Simulation summary

Q: What does GFN1-xTB (tight binding) give for NbSe2 [P63/mmc] (at 2 GPa)?
A: The cell volume per atom is 17 Å³ per atom.
In the lab, NbSe2 (P63/mmc) at ambient pressure shows a volume of 21.44 Å³/atom (diffraction).

Q: What does PBEsol give for SnSi11 [P3m1]?
A: The E_form is 0.1 eV atom⁻¹.